Simulation summary

With PET-OMat-S (machine-learned potential), we obtain for cubic yttrium tribromide (YBr3) (Pm-3m) an atomic volume of 44 Å³/atom. With GFN1-xTB (tight binding), we obtain for rock-salt TiN (Fm-3m) (+0.5% uniaxial strain along [111]) an atomic volume of 9 Å³/atom. Measurements on unstrained TiN (Fm-3m) find a volume of 9.51 Å³/atom (diffraction).